Within LDA, the (0001) facet of layered hexagonal AlN [P6$_3$/mmc] (thickness t = 6.3 Å) is found to have an electron affinity (EA) of 2.52 eV. Measurements on AlN (phase not stated) find an electron affinity of 1.9 eV (clean surface, approximate). A freestanding sheet of Ga$_6$Te$_3$SeS$_2$ was studied in PBEsol (remark: doubtful), where its electron affinity (EA) equals 4.34 eV. Within LDA, the (0 1 0) facet of monoclinic Al$_2$AsN [Cm] (thickness t = 7.1 Å) is found to have an electron affinity (EA) of 4.01 eV. Within PBEsol+U, a freestanding sheet of Bi$_2$MnTe$_4$ is found to have an electron affinity (EA) of 4.10 eV. The (1 1 0) facet of zinc-blende CdTe (thickness t = 14.0 Å) was studied in r2SCAN+D4, where its electron affinity (EA) equals 3.85 eV. When CdTe (cubic, F-43m) is measured, the electron affinity is 4.4 eV. The (0 1 0) facet of monoclinic ordered Ga$_{0.75}$Al$_{0.25}$P$_{0.75}$As$_{0.25}$ [Cm] (thickness t = 7.9 Å) was studied in PBE, where its electron affinity (EA) equals 4.09 eV. Within PBE+D3(BJ), the (100) surface of α-MgH2 [P42/mnm] (13.5 Å film) is found to have an electron affinity (EA) of 2.68 eV. Within rev-vdW-DF2, a freestanding sheet of tetragonal SnO (3 ML) is found to have an electron affinity (EA) of 3.83 eV. As measured, SnO (P4/nmm) has an electron affinity of 3.8 eV (printed film about 4 nm thick, UPS). Within PBEsol, the (10-10) surface of ScAlN2 [R-3m] (4.4 Å film) is found to have an electron affinity (EA) of 3.29 eV. The (1 0 0) facet of monoclinic ordered In$_{0.5}$Ga$_{0.5}$Se$_{0.5}$Te$_{0.5}$ [C2] (thickness t = 4.2 Å) was studied in HSE06@PBE, where its electron affinity (EA) equals 3.76 eV. The (0 0 1) facet of rock-salt YN [Fm-3m] (thickness t = 7.3 Å) was studied in PBEsol, where its electron affinity (EA) equals 3.00 eV. Within LDA, a freestanding sheet of monoclinic ReTaS$_4$ [Pm] (3 ML) (remark: doubtful) is found to have an electron affinity (EA) of 4.55 eV. A sheet of 2H-SnS2 [P-3m1] (1 layer) was studied in vdW-DF-cx, where its electron affinity (EA) equals 5.31 eV. In experiments on SnS2 (P-3m1), the electron affinity is 4.16 eV (single crystal, 300 K, slight surface contamination, possible band bending, XPS and IPES). The (1 1 0) facet of zinc-blende AlP [F-43m] (thickness t = 3.9 Å) was studied in PBE, where its electron affinity (EA) equals 3.76 eV. The (010) surface of CdZn2SSe2 [Cm] (4.1 Å film) was studied in LDA, where its electron affinity (EA) equals 3.76 eV. Within rev-vdW-DF2, an isolated sheet of PtSiSe₂TeS [Cm] (1L) (remark: doubtful) is found to have an electron affinity (EA) of 5.08 eV. A freestanding sheet of monoclinic ordered Sn$_{0.5}$Ge$_{0.5}$Bi$_2$Te$_4$ [C2/m] (2 ML) was studied in LDA, where its electron affinity (EA) equals 4.63 eV. Within WC, the (11-20) facet of rhombohedral ordered Ga$_{0.5}$In$_{0.5}$As$_{0.5}$Sb$_{0.5}$ [R3m] (thickness t = 8.8 Å) is found to have an electron affinity (EA) of 3.90 eV. The (010) surface of In4O3Te3 [Cm] (8.3 Å film) was studied in r2SCAN, where its electron affinity (EA) equals 4.53 eV. Within PBEsol, the (0 1 0) facet of orthorhombic TlYBr$_4$ [Cmmm] (thickness t = 5.2 Å) is found to have an electron affinity (EA) of 3.21 eV. The (1 0 0) facet of monoclinic In$_2$O$_3$ [C2/m] (thickness t = 11.6 Å) was studied in r2SCAN+D3(BJ), where its electron affinity (EA) equals 5.30 eV. In the lab, In2O3 (Ia-3) shows an electron affinity of 4.5 eV. A freestanding sheet of epsilon-InSe (layer number N = 1) was studied in r2SCAN, where its electron affinity (EA) equals 4.25 eV. Experimentally, InSe (layered, R3m) has an electron affinity of 4.45 eV (few layers). Within PBE, the (1 1 0) facet of cubic CaHF [F-43m] (thickness t = 9.7 Å) is found to have an electron affinity (EA) of 1.02 eV. The (11-20) facet of trigonal ordered Mg$_{0.25}$Cd$_{0.75}$Se$_{0.5}$Te$_{0.5}$ [P3m1] (thickness t = 4.5 Å) was studied in PBEsol, where its electron affinity (EA) equals 3.31 eV. Within LDA, the (11-20) surface of AgCuBr2 [P3m1] (6.3 Å film) is found to have an electron affinity (EA) of 4.18 eV. Within PBE, the (1 0 0) facet of ferroelectric NaNO$_2$ (thickness t = 8.9 Å) is found to have an electron affinity (EA) of 3.16 eV. Within PBEsol, the (1 0 0) facet of tetragonal ZrMgLi$_2$O$_4$ [I-4m2] (thickness t = 4.2 Å) is found to have an electron affinity (EA) of 1.49 eV. The (1 1 0) facet of rock-salt SrSe (thickness t = 6.6 Å) was studied in HSE06@PBE, where its electron affinity (EA) equals 2.34 eV. Experiment gives SrSe (Fm-3m) an electron affinity of 1.77 eV (temperature dependence of conductivity and thermionic emission). Within r2SCAN+D3(BJ)-ATM, the (11-20) facet of hexagonal SrKCO$_3$F [P-6m2] (thickness t = 7.8 Å) is found to have an electron affinity (EA) of 1.46 eV. Within PBE+D3(BJ), the (11-20) surface of NaBiS2 [R-3m] (8.1 Å film) is found to have an electron affinity (EA) of 2.69 eV. The (0 1 0) facet of orthorhombic Ga$_2$InSb$_3$ [Imm2] (thickness t = 6.7 Å) was studied in PBE+D3(BJ), where its electron affinity (EA) equals 4.48 eV. The (11-20) facet of trigonal ordered Ge$_{0.75}$Si$_{0.25}$ [P3m1] (H-capped slab of thickness 8.0 Å) was studied in PBE, where its electron affinity (EA) equals 3.35 eV.